Simulation summary

When Fr$_2$RbYF$_6$ [Fm-3m, cubic] is calculated with r2SCAN meta-GGA, the V/N is 23 Å³/atom. When Li2AgNp3S8 [R3m] is calculated with r2SCAN meta-GGA, the V/N is 24 Å³/atom. We ran r2SCAN meta-GGA on NiCuZn2 [P4/mmm] and found that its V/N is 12 Å³/atom. We ran r2SCAN meta-GGA on Y4Ag2ZnAl [R-3m] and found that its V/N is 24 Å³/atom. When Ba2PdPH [P21/m] is calculated with r2SCAN+rVV10, the V/N is 25 Å³/atom. We ran r2SCAN+rVV10 on C10H10Br2Cl4CuN2 [C2/c] and found that its V/N is 14 Å³/atom. When Na$_3$Ag$_5$Cl$_8$ [R-3m, rhombohedral] is calculated with r2SCAN meta-GGA, the V/N is 22 Å³/atom. When RbKGeSe$_3$ [P-1, triclinic] is calculated with r2SCAN+rVV10, the V/N is 32 Å³/atom. When Ca$_2$Sc$_2$Pb$_2$O [I4/mmm, tetragonal] is calculated with r2SCAN meta-GGA, the V/N is 23 Å³/atom. We ran r2SCAN meta-GGA on Hf3TaFe4 [P4/mmm] and found that its V/N is 15 Å³/atom. We ran r2SCAN meta-GGA on Sc$_4$Cu$_2$AuAl [R-3m, rhombohedral] and found that its V/N is 18 Å³/atom. When LaNi$_4$Cu$_8$ [I4/mmm, tetragonal] is calculated with r2SCAN meta-GGA, the V/N is 13 Å³/atom. We ran r2SCAN meta-GGA on KCu4AsS4 [P21] and found that its V/N is 19 Å³/atom. In the lab, KCu4AsS4 (P21) shows a volume of 19.65 Å³/atom (293 K, diffraction). We ran r2SCAN meta-GGA on Ag5In2 [Cccm] and found that its V/N is 19 Å³/atom. We ran r2SCAN meta-GGA on Rh7Ir2 [P-31m] and found that its V/N is 14 Å³/atom. We ran r2SCAN meta-GGA on CaLa$_5$S$_8$ [I-4, tetragonal] and found that its V/N is 24 Å³/atom. When Mg$_2$Pd$_5$Au$_5$ [C2/m, monoclinic] is calculated with r2SCAN meta-GGA, the V/N is 16 Å³/atom. We ran r2SCAN meta-GGA on Sc$_6$PtAl$_5$ [Cmmm, orthorhombic] and found that its V/N is 19 Å³/atom. We ran r2SCAN+U on Pu2Cl3F [C2/m] and found that its V/N is 26 Å³/atom. When beta-NaVO(PO$_4$) is calculated with r2SCAN+U, the V/N is 11 Å³/atom. As measured, NaVO(PO4) (P21/c) has a volume of 11.10 Å³/atom (293 K, diffraction). We ran r2SCAN+U on NaAg2CeCl6 [No. 14] and found that its V/N is 26 Å³/atom. When Ba$_2$CdSi$_2$O$_7$ [P-42$_1$m, tetragonal] is calculated with r2SCAN meta-GGA, the V/N is 16 Å³/atom. When Li$_6$WAs$_4$ [P6$_3$mc, hexagonal] is calculated with r2SCAN meta-GGA, the V/N is 19 Å³/atom. We ran r2SCAN meta-GGA on WMnFe4 [F-43m] and found that its V/N is 13 Å³/atom.